Gd2CuO4 (I4/mmm): theory against experiment

### Band gap
| source | value | notes |
|---|---|---|
| expt. | 1.41 eV | powder, diffuse reflectance |
| expt. | 1.36 eV | optical gap |
| PBE | 0.00 eV | calculated |
| r2SCAN+D4 | 0.31 eV | calculated |
| LDA | 0.00 eV | calculated |
| HSE06 | 0.00 eV | calculated |
| optPBE-vdW | 0.00 eV | calculated |
| PBE+D3 | 0.00 eV | calculated |
| PBEsol+SOC | 0.00 eV | calculated |
| r2SCAN+U | 0.96 eV | calculated |
| PW91 | 0.00 eV | calculated |
| revPBE | 0.00 eV | calculated |
| PBEsol | 0.00 eV | calculated |
| PBE0 | 3.23 eV | calculated |
| optB86b-vdW+U+SOC | 0.00 eV | calculated |
| r2SCAN | 0.30 eV | calculated |

### Static dielectric constant
| source | value | notes |
|---|---|---|
| expt. | 13.5 | single crystal, in the basal plane, 300 K, infrared reflectance |
| r2SCAN, with PBEsol+U's ε∞ | 20.3 | calculated |
| r2SCAN+D4, with PBEsol+U's ε∞ | 19.8 | calculated |
| r2SCAN+U, with HSE06's ε∞ | 18.3 | calculated |
| r2SCAN+rVV10, with PBEsol+U's ε∞ | 19.3 | calculated |
| r2SCAN+U, with PBEsol+U's ε∞ | 20.5 | calculated |
| r2SCAN+D3, with PBEsol+U's ε∞ | 19.4 | calculated |

### Highest zone-center phonon (calculated without LO-TO splitting)
| source | value | notes |
|---|---|---|
| expt. | 545 cm⁻¹ | single crystal, 300 K, infrared reflectance |
| r2SCAN+U | 562 cm⁻¹ | calculated |